ordered InSe0.5S0.5 (P3m1, no. 156)
functional: r²SCAN with independent particles and HSE06's gap, at long wavelengths
long-wave birefringence by independent particles: 0.146
long-wave refractive index by independent particles: 2.65

ordered Ge0.25Si0.75 (I-42d, no. 122)
functional: r²SCAN with independent particles and G0W0's gap, at long wavelengths
long-wave birefringence by independent particles: 0.005
long-wave refractive index by independent particles: 3.35

Ta9O21(PO4) (I-4, no. 82)
functional: r²SCAN with independent particles and HSE06's gap, at long wavelengths
long-wave birefringence by independent particles: 0.048
long-wave refractive index by independent particles: 2.04

KSi3As3 (Pbam, no. 55)
functional: r²SCAN with independent particles and G0W0's gap, at long wavelengths
long-wave birefringence by independent particles: 0.271
long-wave refractive index by independent particles: 2.76

Ga3O3N (R-3m)
functional: r²SCAN+rVV10 with independent particles and HSE06's gap, at long wavelengths
long-wave birefringence by independent particles: 0.032
long-wave refractive index by independent particles: 2.01

InAlO3 (P63/mmc)
functional: r²SCAN+rVV10 with independent particles and HSE06's gap, at long wavelengths
long-wave birefringence by independent particles: 0.044
long-wave refractive index by independent particles: 1.85

Gd4Mo4O11 (Pbam, no. 55)
functional: r²SCAN+U with independent particles and r²SCAN+U's gap, at long wavelengths
long-wave birefringence by independent particles: 0.057
long-wave refractive index by independent particles: 2.55

Sb2TeSe2 (R3m, no. 160)
functional: r²SCAN with independent particles and HSE06's gap, at long wavelengths
long-wave birefringence by independent particles: 0.547
long-wave refractive index by independent particles: 5.98

Al2V4O9 (P-3c1, no. 165)
functional: r²SCAN with independent particles and HSE06's gap, at long wavelengths
long-wave birefringence by independent particles: 0.847
long-wave refractive index by independent particles: 2.64

In2Se5 (C2/m, no. 12)
functional: r²SCAN with independent particles and HSE06's gap, at long wavelengths
long-wave birefringence by independent particles: 0.817
long-wave refractive index by independent particles: 3.25

Sr3CdO4 (Pm-3m, no. 221)
functional: an independent-particle absorption spectrum (r²SCAN+rVV10, shifted to HSE06's gap)
long-wave birefringence by independent particles: 0.000
spread of the onset of absorption between polarisations: 0.00 eV
long-wave refractive index by independent particles: 2.01
electronic permittivity by independent particles: 4.03
calculated height of the onset of absorption above the band gap: 0.57 eV

Li8TaO6 (P-1, no. 2)
functional: r²SCAN with independent particles and HSE06's gap, at long wavelengths
long-wave birefringence by independent particles: 0.045
long-wave refractive index by independent particles: 1.84

Cu2CoSiO5 (C2/m, no. 12)
functional: r²SCAN+U with independent particles and r²SCAN+U's gap, at long wavelengths
long-wave birefringence by independent particles: 0.075
long-wave refractive index by independent particles: 2.00

orthorhombic lithium thiogallate
functional: r²SCAN with independent particles and HSE06's gap, at long wavelengths
long-wave birefringence by independent particles: 0.016
long-wave refractive index by independent particles: 2.15

As2Se2S (C2/m, no. 12)
functional: r²SCAN with independent particles and HSE06's gap, at long wavelengths
long-wave birefringence by independent particles: 0.784
long-wave refractive index by independent particles: 4.19
experimental value: As2Se2S (amorphous): refractive index = 2.7 (at 1550 nm)

SiSe (silicon monoselenide) (Pnma, no. 62)
functional: r²SCAN with independent particles and HSE06's gap, at long wavelengths
long-wave birefringence by independent particles: 0.289
long-wave refractive index by independent particles: 3.76

ZnGeO3 (Pnma)
functional: r²SCAN with independent particles and HSE06's gap, at long wavelengths
long-wave birefringence by independent particles: 0.008
long-wave refractive index by independent particles: 1.98

ordered Mg0.2Cd0.8Te (I-4, no. 82)
functional: r²SCAN with independent particles and G0W0's gap, at long wavelengths
long-wave birefringence by independent particles: 0.000
long-wave refractive index by independent particles: 2.51

double perovskite strontium copper tellurate
functional: r²SCAN+U with independent particles and r²SCAN+U's gap, at long wavelengths
long-wave birefringence by independent particles: 0.085
long-wave refractive index by independent particles: 2.09

kesterite Ag2ZnGeS4
functional: r²SCAN with independent particles and HSE06's gap, at long wavelengths
long-wave birefringence by independent particles: 0.041
long-wave refractive index by independent particles: 2.45

Li5AsSe4Br2 (Amm2)
functional: r²SCAN with independent particles and HSE06's gap, at long wavelengths
long-wave birefringence by independent particles: 0.081
long-wave refractive index by independent particles: 2.20

SbAsTe3 (C2/m, no. 12)
functional: an independent-particle absorption spectrum (r²SCAN+rVV10, shifted to G0W0's gap)
long-wave birefringence by independent particles: 1.569
spread of the onset of absorption between polarisations: 0.13 eV
long-wave refractive index by independent particles: 5.90
electronic permittivity by independent particles: 34.81
limiting solar efficiency of a film 100 nm thick: 9.4 %
calculated height of the onset of absorption above the band gap: 0.12 eV

Mg2GeO4 (R-3)
functional: r²SCAN with independent particles and HSE06's gap, at long wavelengths
long-wave birefringence by independent particles: 0.013
long-wave refractive index by independent particles: 1.60
experimental value: Mg2GeO4 (Fd-3m): refractive index = 1.769 (powder, at 589 nm, grain immersion in white light)

SrCaMnO4 (I4mm, no. 107)
functional: r²SCAN+U with independent particles and r²SCAN+U's gap, at long wavelengths
long-wave birefringence by independent particles: 0.001
long-wave refractive index by independent particles: 2.38

Al2SiTe (I-42d)
functional: r²SCAN with independent particles and HSE06's gap, at long wavelengths
long-wave birefringence by independent particles: 0.017
long-wave refractive index by independent particles: 3.06

ordered CdTe0.5S0.5 (P3m1, no. 156)
functional: r²SCAN with independent particles and HSE06's gap, at long wavelengths
long-wave birefringence by independent particles: 0.037
long-wave refractive index by independent particles: 2.52

Y3GaS6 (Cmc2_1, no. 36)
functional: r²SCAN with independent particles and HSE06's gap, at long wavelengths
long-wave birefringence by independent particles: 0.053
long-wave refractive index by independent particles: 2.42

RbLaW2O8 (rubidium lanthanum tungstate) (C2/m, no. 12)
functional: r²SCAN with independent particles and HSE06's gap, at long wavelengths
long-wave birefringence by independent particles: 0.022
long-wave refractive index by independent particles: 2.01

Cd3Te2Se (Cc)
functional: r²SCAN with independent particles and HSE06's gap, at long wavelengths
long-wave birefringence by independent particles: 0.001
long-wave refractive index by independent particles: 2.62

LaCu3Cr4O12 (Im-3, no. 204)
functional: r²SCAN+U with independent particles and r²SCAN+U's gap, at long wavelengths
long-wave birefringence by independent particles: 0.000
long-wave refractive index by independent particles: 3.77

AgMgInSe3 (Cm, no. 8)
functional: r²SCAN with independent particles and HSE06's gap, at long wavelengths
long-wave birefringence by independent particles: 0.034
long-wave refractive index by independent particles: 2.46

GdAl22O34 (P-1)
functional: r²SCAN with independent particles and HSE06's gap, at long wavelengths
long-wave birefringence by independent particles: 0.089
long-wave refractive index by independent particles: 1.68